compound  space group  system  functional  result  expt.
LiNaAg₂Se₂  No. 164  -  PBEsol  minimum optical phonon frequency ω_min at the Γ point (imaginary modes negative) 35.37 cm⁻¹  -
WC-type MoN  No. 187  -  AM05  V/N 9.9 Å³/atom  MoN (P63mc): volume = 10.01 Å³/atom (diffraction)
MgLi2SiTe4  I-42m  -1% uniaxial strain along [100]  PBEsol  minimum optical phonon frequency ω_min at the Γ point (imaginary modes negative) 41.39 cm⁻¹; average high-frequency dielectric constant 6.502; mean long-wavelength refractive index 2.550  -
GaInAsN  No. 156  -  PBEsol  Voigt–Reuss–Hill shear modulus 29.98 GPa; polycrystalline Young's modulus (Hill) 80.17 GPa; C11 113.0 GPa; C12 59.43 GPa; C13 55.69 GPa; C33 184.0 GPa  -
PbSi₃  No. 187  -  r²SCAN  mass density 4.958 g/cm³; ⟨d_NN⟩ 2.436 Å; lattice constant a 4.072 Å; cell length c 13.60 Å; mean distance between the lead site and the 4 closest atoms 2.611 Å  -
K₂CaTe₂  No. 72  -  r²SCAN  hole eff. mass (directional harmonic avg.) 1.596 m0  -
Sr₂SnO₄  No. 64  -  MACE-MPA-0 (machine-learned potential)  V/N 15.3 Å³/atom  -
Hf2TaCu  P4/mmm  -  r²SCAN  V/N 18.5 Å³/atom  -